DFT results

formula & symmetry & case & functional & remark & result & measured \\
\hline
rubidium trichlorostannate (RbSnCl3) & No. 11 & (1 0 0) face, 11.0 Å film & r2SCAN & - & ionization potential (IP) 6.21 eV & - \\
CuSnZr & No. 62 & (0 1 0) face, 4.3 Å film & PBEsol & - & density of electronic states g(E) within roughly 0.2 eV on either side of the Fermi level 0.866 states/eV per atom & - \\
In2Si2O7 & C2/m & W substituting for In, 1 in 6 & DSH & doubtful: differences from other cells or methods may come from unequal k-meshes, smearings or other settings & maximum site-projected spin moment 1.780 Bohr magnetons & - \\
AsMgRu & No. 189 & (10-10) face, 17.3 Å film & PBEsol & - & density of electronic states g(E) within roughly 0.2 eV on either side of the Fermi level 0.545 states/eV per atom & - \\
Ni3Ru5 & No. 187 & - & r2SCAN+rVV10 & - & density of electronic states g(E) within roughly 0.2 eV on either side of the Fermi level 1.100 states/eV per atom & - \\
CdZn2SSe2 & I-4m2 & (100) surface, 10.0 Å film & r2SCAN+D4 & - & theoretical E_g (direct) 1.989 eV & - \\
Fe2O3 & R-3c & - & LDA & doubtful: the run may have ended in a false, metastable or unconverged electronic or spin state & density of electronic states g(E) within roughly 0.4 eV on either side of the Fermi level 0.902 states/eV per atom; spin polarization near the Fermi level -74.24 %; maximum site-projected spin moment 0.938 Bohr magnetons & ordered moment 4.9 μB (hematite, for Fe, bulk) \\
hexagonal molybdenum monophosphide & - & - & LDA & - & theoretical band gap 0.00 eV & band gap 0 eV (a metal, no gap) \\
DyGa4Ti2 & No. 139 & - & PBEsol & - & formation energy per atom -0.57 eV/atom & - \\
AsBa3Na3Sb2 & No. 189 & - & HSE06 & - & formation energy per atom -0.99 eV/atom & - \\
Al3As2BP2 & No. 8 & - & PBEsol & - & formation energy per atom -0.30 eV/atom & - \\
CoFe3Ni & No. 99 & (1 1 0) face, 3.5 Å film & HISS & doubtful & workfunction 3.99 eV & - \\
calcium digermanide (CaGe2) & No. 164 & Sr on the Ca site (7-fold site), 1 in 12 & r2SCAN & - & energy of substitution 0.04 eV & - \\
CeNiBi & F-43m & - & HLE17 & - & theoretical band gap 0.00 eV & - \\
scheelite-type BiF4Li & - & (1 0 1) face, 9.6 Å film & LDA & - & theoretical E_g (direct) 4.872 eV & - \\
Al4TaTi3 & No. 12 & neutral Ti-on-Al antisite defect (site 2 of 2), 32-atom cell, from the pure elements & PBEsol & - & energy of formation 0.72 eV & - \\
Ni4Zn & No. 87 & (1 1 0) face, 11.7 Å film & LDA & - & density of electronic states g(E) within roughly 0.2 eV on either side of the Fermi level 1.528 states/eV per atom; spin polarization near the Fermi level -56.41 %; maximum site-projected spin moment 0.462 Bohr magnetons & - \\
Np2OS & No. 123 & - & HSE06 & - & density of electronic states g(E) within roughly 0.4 eV on either side of the Fermi level 0.386 states/eV per atom; spin polarization near the Fermi level 12.12 %; maximum site-projected spin moment 3.537 Bohr magnetons & - \\
Sc2Ge & P4/nmm & (001) surface, 7.4 Å film & vdW-DF3-opt2 & - & theoretical band gap 0.00 eV & - \\
Cu7RuV & No. 44 & - & MACE-MPA-0 (machine-learned potential) & - & formation energy per atom 0.11 eV/atom & - \\
HfCoSi & Pnma & W substituting for Hf, 12.5% W & AM05 & - & density of electronic states g(E) within roughly 0.4 eV on either side of the Fermi level 0.633 states/eV per atom & - \\
AlMg5Pt6 & No. 71 & neutral Mg vacancy (site 1 of 3), 24-atom cell, from the pure elements & r2SCAN+SOC & doubtful: it includes the strain energy of another functional's geometry & energy of formation 2.28 eV & - \\
Au3Ba2Ga4In & No. 115 & neutral Au vacancy (5-fold site), 30-atom cell, from the pure elements & PET-OMat-S (machine-learned potential) & - & energy of formation 1.70 eV & - \\
BaCaY4O8 & F-43m & - & WC & - & formation energy per atom -3.51 eV/atom & - \\
BaNOY & No. 29 & - & HSE06 & - & theoretical E_g (direct) 2.942 eV & - \\
Cu3Ni & - & (001) thin film, about 13 Å thick ({10-10} on the underlying hexagonal axes), with In for the outermost Cu & r2SCAN & - & workfunction 4.21 eV & - \\
Mo2Se7TeV2 & No. 8 & neutral vanadium self-interstitial, 24-atom cell, from the pure elements & rVV10 & doubtful: the cells may differ in a second way, such as a distortion that only some of them made, so their differences needn't come from the stated change & energy of formation 0.80 eV & - \\
CoInSb & No. 216 & Ir on the Co site, 1 in 8 & HSE06 & - & density of electronic states g(E) within roughly 0.4 eV on either side of the Fermi level 0.438 states/eV per atom & - \\
Ca2RhAgN & P4/mmm & neutral Ag-on-Rh antisite, 30-atom cell, from the pure elements & PBEsol & - & energy of formation 1.73 eV & - \\
Pt4TaV3 & No. 42 & - & MS0 & - & theoretical band gap 0.00 eV & - \\
KScTe4 & No. 125 & - & PET-OMat-S (machine-learned potential) & - & bulk modulus B 28 GPa & - \\
HfSe8TaTi2 & No. 8 & 2D form, 2 layers & r2SCAN+SOC & - & density of electronic states g(E) within roughly 0.2 eV on either side of the Fermi level 0.390 states/eV per atom & - \\